Crystal  Space group  Case  Functional  Remark  Result  measured
La3Sn4  Cmcm, #63  ε_[010] = -2.25%, uniaxial  GGA-PBE  -  unit-cell parameter a 4.622 Å; b 11.72 Å; lattice constant c 16.09 Å; D_calc 6.790 g/cm3; average nearest-neighbor distance 3.139 Å; shortest bond length from La to its first coordination sphere 3.189 Å  La3Sn4 (Cmcm): a = 4.514, b = 11.904, c = 15.838 Å (single crystal, single-crystal X-ray diffraction, on the paper's own axes)
Ga4PN3  P-43m, #215  (111)-plane biaxial strain: -1%  GFN1-xTB (tight binding)  -  energy relative to the unstrained structure 1.707 meV per atom; mean biaxial stress (tension positive) -1.835 GPa  -
tricopper arsenide  Pm-3m, #221  -  GGA-PBEsol  -  average DOS within approximately ±0.2 eV of the Fermi level 0.288 states/eV per atom  -
Cs4Pb3GeBr12  Im-3m, #229  -  MACE-MPA-0 (machine-learned potential)  without LO-TO splitting  ω_max(Γ) 182 1/cm  -
hexagonal close-packed nickel  -  ferromagnetic (0001) sheets with alternating magnetization  GGA-PBEsol  doubtful: it includes the strain energy of another functional's geometry  E − E(FM start) 54.60 meV per Ni atom  -
CaSnS3  P4mm  -  SevenNet-0 (machine-learned potential)  -  average volume per atom 26.4 Å3/atom  -
CdZnTi2O6  R3, #146  (0001)-plane biaxial strain: +0.5%  GGA-PBEsol  -  average volume per atom 11.0 Å3/atom  -
Sc5Al3N8  R-3m, #166  -  GGA-PBEsol  -  effective mass of electrons 0.32 m0  -
HgZnSbI  P3m1, #156  -  PBE+D3(BJ)  -  min. optical phonon freq. at Γ (imag. as negative) 12.51 1/cm  -
RuAgCu  P3m1, #156  -  r2SCAN meta-GGA  doubtful: it includes the strain energy of another functional's geometry  formation enthalpy 0.36 eV atom⁻¹  -
Sr3AsCl3  Pm-3m  -  PBE+D3  -  ε∞ (isotropic average) 4.430; static refractive index n(0) averaged over directions 2.105; birefringence (ne − no) 0.000  -
Ni5AuZn6  Pmmm  +2% biaxial strain in the (100) plane  r2SCAN meta-GGA  -  average DOS within approximately ±0.4 eV of the Fermi level 0.343 states/eV per atom  -